First-principles data

Ba2 Hf3 O9 Pb1 (P4/mmm, tetragonal) was studied in MACE-MPA-0 (machine-learned potential), where its shear modulus (Hill average) equals 92.23 GPa, its Young's modulus (Hill average) equals 233.3 GPa, its elastic constant C11 equals 306.6 GPa, its elastic constant C12 equals 97.19 GPa, its elastic constant C13 equals 93.90 GPa and its elastic constant C33 equals 306.6 GPa.
ZrGeSi2O8 (P3m1) was studied in rigid-ion Morse (force field), where its volume equals 21.5 Å³/atom.
Within r2SCAN, Ge2 Si2 Ta3 W1 (Pm, monoclinic) is found to have a mean distance from the Ta site to its 12 nearest neighbours of 2.883 Å.
H1 Li1 (Fm-3m, cubic) was studied in PBEsol, where its volume equals 7.9 Å³/atom. In experiments on H1 Li1 (Fm-3m), the volume is 8.45 Å³/atom (diffraction).
Within LDA+U, Ni1 O1 (R-3m, rhombohedral) is found to have a net magnetic moment of 0.00 μB/atom.
frankdicksonite (BaF$_2$) (-3% biaxial strain in the (110) plane) was studied in PW91, where its lowest optical phonon at the zone centre (negative if imaginary) equals 170.2 cm⁻¹.
B1 LiCl (+1% biaxial strain in the (001) plane) was studied in r2SCAN+D3(BJ) (remark: doubtful), where its lowest optical phonon at the zone centre (negative if imaginary) equals 241.1 cm⁻¹.
Cu1 Zr1 (Pm-3m, cubic) was studied in EAM (force field) (remark: doubtful), where its energy relative to the Cm structure equals -90.05 meV/atom.
wurtzite ZnS (P6$_3$mc, hexagonal) was studied in r2SCAN+D3(BJ), where its calculated band gap equals 2.89 eV. When ZnS (P63mc) is measured, the band gap is 3.91 eV (2H, 2 K, gap at Gamma).
Within r2SCAN, Bi1 Ge2 S5 Sb1 (R3m, rhombohedral) is found to have a density of states within about 0.2 eV of the Fermi level of 0.107 states/eV per atom.
As1 B2 In2 P3 (Pmm2, orthorhombic) (-1.5% biaxial strain in the (100) plane) was studied in PBEsol, where its density of states within about 0.2 eV of the Fermi level equals 0.052 states/eV per atom, its energy relative to the unstrained cell equals 5.179 meV/atom and its mean in-plane stress, positive in tension equals -3.127 GPa.
Al1 Nb1 O4 (P-4m2, tetragonal) (at 20 GPa) was studied in LDA (remark: doubtful), where its hole mass (harmonic mean over directions) equals 1.104 m_e.
A nanosheet of Mo2 S1 Se2 Te1 was studied in HSE06, where its calculated smallest direct gap equals 1.915 eV.
B4 C4 Mg1 Pb1 (P2/m, monoclinic) was studied in PBE, where its density of states within about 0.2 eV of the Fermi level equals 0.113 states/eV per atom.
Mo1 Re1 S8 Ta2 (Cm, monoclinic) (+2.4% biaxial strain in the (100) plane) was studied in r2SCAN+D3(BJ) (remark: doubtful), where its density of states within about 0.4 eV of the Fermi level equals 0.222 states/eV per atom.
Within r2SCAN, rutile ZnF2 (P42/mnm) (remark: doubtful) is found to have a hole mass (harmonic mean over directions) of 1.703 m_e.